Simulation summary

crystal & symmetry & system & method & remark & result & expt. \\
\hline
manganese antimonide & - & slab model of the (10$\bar{1}$0) surface, ca. 10 Å thick, outermost antimony exchanged for phosphorus & DFT (LDA) & - & WF 4.84 eV & - \\
Al2GeI2 & - & Sb substituting for Ge in a sheet, 1 in 7 & DFT (LDA) & - & density of electronic states g(E) within roughly 0.4 eV on either side of the Fermi level 0.235 states/eV per atom & - \\
TiVGe$_2$Si$_2$ & F222 & (110) face, t$_{film}$ = 6.3 Å & DFT (r2SCAN) & - & theoretical E$_{gap}$ 0.00 eV & - \\
InBi & F-43m & - & DFT (PBEsol) & - & volume 37.6 Å³ per atom & InBi (P4/nmm): volume = 29.88 Å³/atom (diffraction) \\
MoSTe & R3m & - & PET-OMat-S+D3(BJ) (machine-learned potential) & - & volume 20.3 Å³ per atom & - \\
HfZrV$_2$S$_8$ & P1 & - & DFT (LDA) & doubtful: it includes the strain energy of another functional's geometry & enthalpy of mixing ΔH$_{mix}$ from the Pc end members HfVS$_4$ and ZrVS$_4$ 0.143 meV/atom & - \\
MnP-type palladium monosilicide & - & (100) face, t$_{film}$ = 8.4 Å & DFT (PBE) & - & surface energy 1.48 J m⁻² & - \\
In$_2$CO & R3m & - & WC & - & density of electronic states g(E) within roughly 0.2 eV on either side of the Fermi level 0.209 states/eV per atom & - \\
gallium nitride & - & $\mathrm{H_{i}}^{0}$, 36-atom simulation cell, Ga-rich chemical potentials & PW91 & doubtful: it includes the strain energy of another functional's geometry & formation energy E$_f$ 3.09 eV & - \\
ReRuB$_4$ & P$\bar{6}$m2 & $\mathrm{Mn_{Ru}}$, on 1 of 4 sublattice sites & PET-OMat-S (machine-learned potential) & - & substitution energy -0.01 eV & - \\
Cu$_2$Al$_3$ & - & slab model of the (010) surface, ≈9-Å-thick layer, film plane {331} in the underlying cubic frame, outermost Al exchanged for Mg & DFT (PBE) & - & density of electronic states g(E) within roughly 0.2 eV on either side of the Fermi level 0.413 states/eV per atom & - \\
zinc telluride & - & (110) face, t$_{film}$ = 10.9 Å & PBE+D3(BJ) & doubtful: it includes the strain energy of another functional's geometry & surface energy 0.45 J m⁻² & surface energy = 0.56 J/m² ((110) face, fracture energy, fracture experiments) \\
Bi$_5$SbTe$_2$Se$_7$ & - & isolated sheet & hybrid DFT (HSE06) & doubtful: it includes the strain energy of another functional's geometry & ΔE$_{mix}$ vs. isostructural 2D Bi$_5$SbTe$_9$ and 2D Bi$_5$SbSe$_9$ 23.64 meV/atom & - \\
ordered W$_{0.5}$Mo$_{0.5}$N & P3m1 & $\mathrm{V_{N}}^{0}$ (next to 1 Mo and 3 W), 36-atom supercell, elemental reference states & PET-OMat-S (machine-learned potential) & - & formation energy E$_f$ 1.49 eV & - \\
MoGeSi & I4mm & - & optB88-vdW & - & density of electronic states g(E) within roughly 0.4 eV on either side of the Fermi level 0.186 states/eV per atom & - \\
Ca$_2$P & R$\bar{3}$m & - & DFT (PBE) & - & volume 34.8 Å³ per atom & - \\